Calculated properties

RhBa4AsBrCl (P2/m), uniaxially strained by -1% along [010] by DFT-PBEsol (remark: doubtful) -> static dielectric constant 21.7
Sc4InN5 (I4/m) by DFT-PBEsol -> volume 11.5 Å³ per atom
ZnRbCsTe (F-43m) by DFT-r2SCAN -> volume 42.7 Å³ per atom
PdK2S2 (Cmc2_1) by DFT-PBEsol -> volume 24.3 Å³ per atom
PbLi2GeTe2SSe (Cm) by MACE-MPA-0 (machine-learned potential) -> shear modulus (Hill average) 9.91 GPa, Young's modulus (Hill average) 25.00 GPa, highest zone-centre vibration of the computed cell 324.6 cm⁻¹, energy of mixing from Li2PbGeS3Se and Li2PbGeTe3Se in the Cm structure 10.01 meV/atom, Poisson's ratio (Hill average) 0.261, longitudinal speed of sound in a polycrystal 2.484 km/s
potassium hexafluoroiridate(V) (KIrF6) (R-3m) by DFT-HSE06 -> formation energy -2.02 eV per atom
SnGe4Se4Te (R3m), biaxial ε_∥ = -1.5%, (0001) plane by DFT-r2SCAN -> volume 25.5 Å³ per atom
NiPt2Hf (P4/mmm) by DFT-r2SCAN -> density of states within about 0.4 eV of the Fermi level 0.242 states/eV per atom
Nb2ReS2Se4 (P3m1) by DFT (LDA) (remark: doubtful) -> volume 18.8 Å³ per atom
Ga4PAs2Sb (P-4m2) by DFT-HSE06 -> volume 23.7 Å³ per atom
Pt4HfS10 (C2/m) by r2SCAN+rVV10 (remark: without LO-TO splitting) -> highest zone-center phonon frequency 359 cm⁻¹
rock-salt BaTe (Fm-3m) by DFT (LDA) -> volume 40.6 Å³ per atom [measured: volume 42.62 Å³/atom (diffraction)]